Simulation summary

Cu3VSe2Te2 in Cmm2, P1 order / DFT (LDA) (remark: doubtful: it includes the strain energy of another functional's geometry) / energy relative to the Cmm2 order -0.044 meV/atom
cubic Mn7Co in Fm-3m, No. 225 / DFT-r2SCAN (remark: not the ground state; doubtful) / Poisson's ratio (Hill average) 0.299 / longitudinal speed of sound in a polycrystal 7.497 km/s / transverse speed of sound in a polycrystal 4.012 km/s / elastic Debye temperature 612.0 K
orthorhombic Pb2SeTe in Pmn21, No. 31 / DFT-HSE06 / calculated smallest direct gap 0.905 eV [experiment: PbSe0.5Te0.5 (alloy, Fm-3m): band gap 0.3 eV (300 K, optical gap)]
orthorhombic NiAg2GeSe4 in Pmn21, No. 31 / DFT-r2SCAN / volume 23.5 Å³/atom